Calculated properties

1. MgCdZn$_{2}$S$_{4}$ (P$\bar{4}$2m), using the MgCdZn$_{2}$Se$_{4}$ cell parameters: HSE06 hybrid DFT theoretical lowest direct bandgap 2.606 eV
2. C54 TiGe$_{2}$: r2SCAN meta-GGA cell volume per atom 15.8 Å3/atom; vs experiment: volume 15.97 Å³/atom (diffraction)
3. WMo2Al (P42/mmc): EAM (force field) frequency of the lowest Γ-point optical mode (negative values denote imaginary frequencies) 131.8 cm⁻¹
4. Cd$_{4}$S$_{2}$SeTe (P$\bar{4}$m2): HSE06 hybrid DFT average electron effective mass 0.13 m_0